Within PBE, c-BAs ((001) plane strained biaxially by +0.5%) is found to have a calculated smallest direct gap of 3.159 eV. In the lab, unstrained BAs (zinc blende, F-43m) shows a smallest direct gap of 4.12 eV (300 K, spectroscopic ellipsometry).
CsPbBr2I (P4/mmm, tetragonal) (-0.8% strain applied along the [110] axis) was studied in PBEsol, where its volume equals 43.4 Å³ per atom.
Within MACE-MPA-0 (machine-learned potential), HgZnTe2 (R3m, rhombohedral) ((11-20) plane strained biaxially by +1.2%) is found to have a lowest optical phonon at the zone centre (negative if imaginary) of 31.79 cm⁻¹.
Within PBE, a two-dimensional (2D) nanosheet of HfZrSn2Se8 (-2.4% in-plane uniaxial strain perpendicular to the shortest lattice vector) is found to have a calculated band gap of 0.00 eV.
Within HSE06@PBE, Na2O (Fm-3m, cubic) is found to have a calculated smallest direct gap of 3.366 eV.
Hf3Ti4N7 (R-3m, rhombohedral) ((0001) plane strained biaxially by +0.8%) was studied in PBE, where its density of states within about 0.4 eV of the Fermi level equals 0.389 states/eV per atom, its energy relative to the unstrained cell equals 1.883 meV/atom and its mean in-plane stress, positive in tension equals 3.772 GPa.
Sb2SeTe2 (C2/m) was studied in PBE+D3(BJ), where its formation energy equals -0.12 eV per atom.
WGeSi (I4mm, tetragonal) ((001) plane strained biaxially by -2%) was studied in PBEsol, where its density of states within about 0.2 eV of the Fermi level equals 0.186 states/eV per atom, its mean Fermi velocity equals 5.099 10⁵ m/s, its energy relative to the unstrained cell equals 18.70 meV/atom and its mean in-plane stress, positive in tension equals -10.41 GPa.
Within PBE0, K2MnF6 (Fm-3m) is found to have a largest spin moment on one atom of 2.877 μB.
paraelectric CsH2PO4 ((001) plane strained biaxially by -1.5%) was studied in PBE, where its electron effective mass equals 0.48 electron masses.
Within GFN1-xTB (tight binding), Co3Ni2Si10 (C2/m) (-3% uniaxial strain along [100], other dimensions held) is found to have an energy relative to the unstrained cell of 8.472 meV/atom and a uniaxial stress, positive in tension of -6.888 GPa.
Within GW (G0W0@PBE), CuAu-ordered GaAlN2 (P-4m2) (-1% uniaxial strain along [001]) is found to have a calculated smallest direct gap of 4.353 eV.